DFT results

When Mg₂Zn₆Sn₄SO₁₅ (Cm, no. 8) is calculated with DD-RSH-CAM, the calculated largest gap near E_F is 3.770 eV and the calculated gap between the highest occupied and lowest unoccupied levels is 3.770 eV.
When Co replacing Mn in FrRbMnF₅ (Pmmm, no. 47) (1 in 4) is calculated with RS-DDH, the calculated largest gap near E_F is 5.400 eV, the calculated gap between the highest occupied and lowest unoccupied levels is 5.400 eV, the cell spin magnetic moment is 0.000 μB and the largest local magnetic moment (spin contribution) is 3.770 μB.
When K replacing Ca in lime (CaO) (1 in 16) is calculated with r²SCAN+rVV10, the calculated largest gap near E_F is 4.198 eV and the calculated gap between the highest occupied and lowest unoccupied levels is 0.000 eV. Measurements on undoped CaO (NaCl type, Fm-3m) find a band gap of 7.0 eV (approximate value).
When Ca₃PBr₃ (Pm-3m, no. 221) is calculated with TM, the calculated largest gap near E_F is 1.716 eV and the calculated gap between the highest occupied and lowest unoccupied levels is 1.716 eV.
When In replacing Zn in Mg₂HgZnTe₄ (P-4m2, no. 115) (1 in 4) is calculated with HSE06, the calculated largest gap near E_F is 1.413 eV and the calculated gap between the highest occupied and lowest unoccupied levels is 0.000 eV.
When HgIn₂PbCl₄ (C2/m, no. 12) is calculated with HSE06, the calculated largest gap near E_F is 1.972 eV and the calculated gap between the highest occupied and lowest unoccupied levels is 1.972 eV.
We ran LDA on MnPS₃ (C2/m, no. 12) and found that its calculated largest gap near E_F is 0.988 eV and its calculated gap between the highest occupied and lowest unoccupied levels is 0.988 eV. When MnPS3 (C2/m) is measured, the band gap is 3.0 eV.
When Pb₂Sn₄Se₅Te (P3m1, no. 156) is calculated with PBE0-1/3, the calculated largest gap near E_F is 1.337 eV and the calculated gap between the highest occupied and lowest unoccupied levels is 1.337 eV.
When Sb replacing Cd (next to 3 S and 1 Te) in Cd₂Zn₄S₃Te₃ (P3m1, no. 156) (1 in 8) is calculated with HSE06, the calculated largest gap near E_F is 0.819 eV, the calculated gap between the highest occupied and lowest unoccupied levels is 0.819 eV, the cell spin magnetic moment is 1 μB and the largest local magnetic moment (spin contribution) is 0.350 μB.
When Sr replacing La in double perovskite NaLa₂RuO₆ (1 in 8) is calculated with HSE06 (remark: not the ground state; doubtful), the calculated largest gap near E_F is 1.053 eV.
When C substituting for P (site 1 of 4) in GaAl5P4As2 (Cm) (25% C) is calculated with r2SCAN, the calculated largest gap near E_F is 1.139 eV and the calculated gap between the highest occupied and lowest unoccupied levels is 0.000 eV.
When Bi replacing Cu in delafossite CuAlO₂ (R-3m, no. 166) (1 in 13) is calculated with PBEsol0, the calculated largest gap near E_F is 1.783 eV, the calculated gap between the highest occupied and lowest unoccupied levels is 1.783 eV, the cell spin magnetic moment is 2 μB and the largest local magnetic moment (spin contribution) is 0.510 μB.